First-principles data

formula	symmetry	system	method	remark	result	measured
AuS	Imma, #74	-	r²SCAN	-	net spin moment 0.0 μB per atom	-
LiNbRhTl	F-43m	-	r²SCAN	-	shear modulus of elasticity 56 GPa; Young's modulus (Y) 148 GPa	-
(012)-oriented CH2ClF surface	P21, #4	-	r2SCAN+rVV10	-	surface formation energy 0.2 J m⁻²	-
TaMoRe2	Fm-3m	(211) surface	r²SCAN	-	vacuum work function 4.3 eV	-
GaVO4	R-3, #148	-	r2SCAN+rVV10	-	mean atomic volume 12 Å^3/atom	-
TlBiTe2	R-3m, #166	-	r²SCAN	-	ε_inf 23.26	-
Zr3Be2Ge2	Immm	-	r²SCAN	-	shear modulus of elasticity 106 GPa; Young's modulus (Y) 253 GPa	-
LaThAs2	P4/mmm, #123	-	r2SCAN+rVV10	-	formation energy per atom -1.7 eV per atom	-
Ge2WO6	P42/mnm, #136	temperature: 300	r2SCAN+U	-	4-phonon to total scattering rate ratio τ_4ph⁻¹/τ_tot⁻¹ for heat-carrying modes (phonon BTE, r2SCAN+U, 300 K) 2.3 %; thermal-conductivity-weighted median phonon mean free path Λ50 at 300 K (Boltzmann transport, r2SCAN with Hubbard U) 38.3 nm; enhancement of lattice thermal conductivity by isotopic purification at 300 K (r2SCAN+U) 1.9 %	-
LiBeCr(PO4)2	P3, #143	-	r2SCAN+U	-	mean atomic volume 10 Å^3/atom	-
FeCo2Si6	Cmcm, #63	-	r²SCAN	-	bulk elastic modulus 183 GPa	-
ZrF2	P63/mmc, #194	-	r2SCAN+rVV10	-	formation energy per atom -3.2 eV per atom	-
TiSiTe	P4/nmm	spin-orbit: if heavy	the Boltzmann equation for a metal (r2SCAN, scaled by Ziman's formula, with PBEsol's spin-orbit correction)	-	r2SCAN Ziman electron-phonon resistivity at 77 K, SOC-corrected where applicable 2.17 μΩ-cm	-
Na9Ho8F33	P1	-	r²SCAN	4f moments left out	net spin moment 0.0 μB per atom	-
Ca2Pd6H	Fm-3m	-	r²SCAN	-	bulk elastic modulus 116 GPa	-
half-Heusler ZrRuTe	-	gap: own, wavelength: 365, period: 100, width: 30, height: 150	r2SCAN, with independent particles	-	index of refraction of the film at 365 nm 3.97; k_film(365 nm) 2.83	-
Ga3AlSb4	I-42m, #121	-	r2SCAN+rVV10 with independent particles and G0W0's gap, where absorption reaches 1 per μm	by direct transitions alone, 0.11 eV above the indirect gap	optical absorption edge taken at α = 1 μm⁻¹ 1.25 eV	-
Na4CdP2	Cc, #9	-	r²SCAN	-	shear modulus of elasticity 23 GPa; Young's modulus (Y) 58 GPa	-
Bi4Sc2In6Ga4O21	Cm, #8	-	r²SCAN	-	optical transmission window width above the lowest-energy plasmon 0.20 eV; hyperbolic bandwidth 0.91 eV; C* (CIE L*C*h) 17; lightness L* 46; CIE a* -14; CIE b* -9	-
InGaTe5	I-4, #82	temperature: 600, bands: hse06, carriers: electrons, doping: 19	perturbation theory (r2SCAN)	-	ε_inf specified in the AMSET settings 12.8	-
(010)-oriented Sr2Hg4Nb3O10 surface	Cmmm, #65	-	r2SCAN+rVV10	-	vacuum work function 4.0 eV	-
bixbyite In2O3	-	-	HSE	-	mean atomic volume 13 Å^3/atom	volume = 12.94 Å³/atom (diffraction)
Ca2Al2O5	Ima2	(010) surface	r²SCAN	-	surface formation energy 1.6 J m⁻²	-
LaB3O6	Cc, #9	-	HSE	-	formation energy per atom -2.8 eV per atom	-